How well do first-principles methods describe C6H5ClN6 (Pc)?

### Volume
| source | value | notes |
|---|---|---|
| measured | 11.41 Å³/atom | 293 K, diffraction |
| r²SCAN+rVV10 | 10.73 Å³/atom | calculated |